In experiments on SrSi2 (SrSi2 type, P4332), the bulk modulus is 50.3 GPa. DFT-PBEsol predicts that alpha-ThSi2-type strontium disilicide has a bulk modulus of 59 GPa.

Measurements on LaTe (Fm-3m) find a bulk modulus of 60.6 GPa. DFT-PBEsol predicts that LaTe (lanthanum monotelluride) in Pm-3m, No. 221 has a bulk modulus of 66 GPa.

MACE-MPA-0 (machine-learned potential) predicts that GaAl4As4P in R3m, No. 160 has a bulk modulus of 84 GPa.

SevenNet-0+D3(BJ) (machine-learned potential) predicts that TaNbP2 in Imm2 has a bulk modulus of 213 GPa.

In experiments on TiS2 (P-3m1), the bulk modulus is 45.9 GPa (by x-ray diffraction under pressure). PBE+D3(BJ) predicts that TiS2 (titanium disulfide) in P-3m1, No. 164 has a bulk modulus of 46 GPa.

SevenNet-0+D3(BJ) (machine-learned potential) predicts that In2SeS in P-6m2, No. 187 has a bulk modulus of 38 GPa.

Experiment gives HfO2 (PbCl2 type, Pnma) a bulk modulus of 340 GPa. PET-OMat-S (machine-learned potential) gives t-hafnium oxide a bulk modulus of 177 GPa.

DFT-PBE gives Ba3SiO in Pm-3m, No. 221 a bulk modulus of 39 GPa.